Calculated properties

At the r²SCAN level, ZnGe(SO4)3 [R3c] shows a maximum squared thickness-shear coupling factor of 1.9 %, a maximum effective transverse piezoelectric stress constant of a clamped thin film of 0.26 C/m² and an energy harvesting figure of merit in the optimum orientation of 1.1 GPa.

According to r2SCAN with spin–orbit coupling, electrons in ZnAs2 [P21/c] (remark: The undoped crystal's own electrons and holes change the coefficient by 10 μV/K or more up to 10¹⁸ per cm³ at 600 K and up to 10¹⁹ at 900 K, and the second set's often at heavier doping and lower temperature too. Those values hang on the gap, and on giving electrons and holes the same relaxation time. r2SCAN usually makes a gap too narrow. HSE06 gives these bands a gap of 0.91 eV) has a maximum PF/τ at room temperature of 9.0 ×10¹⁰ W/(m K² s), a maximum PF/τ at 600 K of 24 ×10¹⁰ W/(m K² s) and a maximum PF/τ at 900 K of 40 ×10¹⁰ W/(m K² s).

At the r2SCAN with spin–orbit coupling level, hole transport in chalcopyrite NaPN2 shows a maximum PF/τ at room temperature of 48 ×10¹⁰ W/(m K² s), a maximum PF/τ at 600 K of 61 ×10¹⁰ W/(m K² s) and a maximum PF/τ at 900 K of 57 ×10¹⁰ W/(m K² s).

According to r²SCAN, LiN [Immm, orthorhombic] has a phonon energy at which the cumulative resistivity at 77 K reaches 50% of its total of 25 meV.

At the r²SCAN level, CuCd2InS4 [I-42m, tetragonal] shows a highest longitudinal piezoelectric constant e of 0.33 C/m², a maximum d33 over all directions of 5.2 pC/N, a maximum shear piezoelectric charge constant of 9.2 pC/N, a magnitude of the hydrostatic piezoelectric strain constant of 0.0 pC/N, a maximum longitudinal piezoelectric voltage coefficient of 54.7 mV m/N and a maximum k_t² of 1.0 %.

At the r2SCAN+U level, BaV4O9 [P2/c, monoclinic] shows an isochoric specific heat capacity (298 K) of 0.533 kJ/(kg K).

At the r2SCAN+U level, MnTi(BO3)2 [R-3] (at 300 K) shows a cubic anharmonic force as a percentage of the harmonic force at classical thermal displacements of 13, a four-phonon share of heat-carrying phonon scattering in per cent of 5 and a 100 × κC/(κP + κC) of 4.

At the r²SCAN level, CuInSiS4 [I-4, tetragonal] shows a frequency of the most intense IR-active phonon of 521 cm⁻¹, an intensity of the strongest IR band of 847 km/mol, a total IR intensity of 2309 km/mol and a maximum polar-mode LO frequency ωLO of 543 cm⁻¹.

According to r²SCAN, ζ-divanadium pentoxide [C2/m, monoclinic] has a lattice vibrational free energy at 50 K of 78 meV/atom, a lattice vibrational free energy at 100 K of 77 meV/atom, a lattice vibrational free energy at 200 K of 69 meV/atom, a lattice vibrational free energy at 298 K of 54 meV/atom, a lattice vibrational free energy at 600 K of -26 meV/atom and a lattice vibrational free energy at 1000 K of -186 meV/atom.

According to r²SCAN, InGeNbO6 [P4_2nm, tetragonal] has a mean force-constant self-term for In of 273 N/m, a mean force-constant self-term for Ge of 373 N/m, a mean force-constant self-term for Nb of 452 N/m and a mean force-constant self-term for O of 233 N/m.

According to r2SCAN+rVV10, Ca5As4 [Cmce, orthorhombic] (T/K = 300) has a cubic anharmonic force as a percentage of the harmonic force at classical thermal displacements of 19, a four-phonon share of heat-carrying phonon scattering in per cent of 5 and a 100 × κC/(κP + κC) of 15.

According to r²SCAN, thulium(III) formate (Tm(HCO2)3) [R3m, rhombohedral] has an optical dielectric constant of 2.98, an ionic dielectric constant of 4.50, a refractive index (RI) of 1.73, a birefringence δ of 0.012, a normal-incidence reflectance below the band gap of 0.071 and an optical polarizability of 11.2 Å³ per formula unit.

According to r²SCAN, Sr2InAlO5 [Cmc2_1, orthorhombic] has an isochoric specific heat capacity (298 K) of 0.449 kJ/(kg K).

According to r²SCAN, hexagonal divanadium nitride has an electron–phonon coupling constant λ of 0.45, a relative contribution of the three lowest phonon branches to λ of 34 %, a SC transition temperature (Tc) of 1.1 K, a superconducting Tc from anisotropic theory of 1.3 K, a McMillan Tc of 1.3 K and a Tc^AD of 1.3 K.

According to r²SCAN, ordered Mg0.5Zn0.5S [Pmc2_1, orthorhombic] (T/K = 300) has a cubic anharmonic force as a percentage of the harmonic force at classical thermal displacements of 21, a four-phonon share of heat-carrying phonon scattering in per cent of 9 and a 100 × κC/(κP + κC) of 1.

According to r²SCAN, YZrN2 [R-3m, rhombohedral] has a V/N of 13 Å3/atom.

At the HSE06 with spin–orbit coupling level, β-zinc diphosphide [P2_1/c, monoclinic] shows an intrinsic S at T = 900 K (DOS scattering model) of -117 μV K⁻¹.

According to HSE06 with spin–orbit coupling, n-type conduction in orthorhombic BaNi2P4 has a 900 K Seebeck coefficient when doped to 1e+18 carriers per cubic centimeter of 18 μV K⁻¹, a 900 K Seebeck coefficient when doped to 1e+19 carriers per cubic centimeter of 18 μV K⁻¹, a 900 K Seebeck coefficient when doped to 1e+20 carriers per cubic centimeter of 17 μV K⁻¹ and a 900 K Seebeck coefficient when doped to 1e+21 carriers per cubic centimeter of 15 μV K⁻¹.

According to r²SCAN, Nb7Ni6 μ phase has a maximum phonon frequency of 322 cm⁻¹, an arithmetic mean of the phonon frequencies of 181 cm⁻¹, a Debye temp. (from avg. phonon frequency) of 348 K, a largest gap in the phonon spectrum of 0 cm⁻¹, a ZPE of 33.7 meV/atom and an isochoric specific heat capacity (298 K) of 0.302 kJ/(kg K).

As measured, KNaThF6 (P-3) has a volume of 15.10 Å³/atom (diffraction). According to r²SCAN, KNaThF6 [P-3] has a V/N of 15 Å3/atom.

At the r²SCAN level, Na3LiWO5 [P-1] shows a maximum polar-mode LO frequency ωLO of 839 cm⁻¹.

According to r2SCAN+rVV10 and r2SCAN, SrCa2BiN [P4/mmm, tetragonal] has an electron Fröhlich coupling constant of 0.620, an electron polaron binding energy Ep of 22 meV, an effective mass of the electron polaron of 0.18 m_e, a hole polaron coupling constant (Froehlich alpha) of 0.618, a hole polaron binding energy of 21 meV and a h⁺ polaron eff. mass of 0.21 m_e.

At the r2SCAN and r2SCAN+rVV10 level, tungsten(IV) selenide (WSe2) [P-6m2, hexagonal] shows a largest electro-optic tensor element rij of 0.46 pm/V, a max. electro-optic FOM (n³r) of 22.1 pm/V and a maximum n³r/ε with ε along the applied field of 1.77 pm/V.

At the r2SCAN with spin–orbit coupling level, holes in La2ZnPtO6 [P21/c] shows a 600 K Seebeck coefficient when doped to 1e+18 carriers per cubic centimeter of 694 μV K⁻¹, a 600 K Seebeck coefficient when doped to 1e+19 carriers per cubic centimeter of 496 μV K⁻¹, a 600 K Seebeck coefficient when doped to 1e+20 carriers per cubic centimeter of 300 μV K⁻¹ and a 600 K Seebeck coefficient when doped to 1e+21 carriers per cubic centimeter of 121 μV K⁻¹.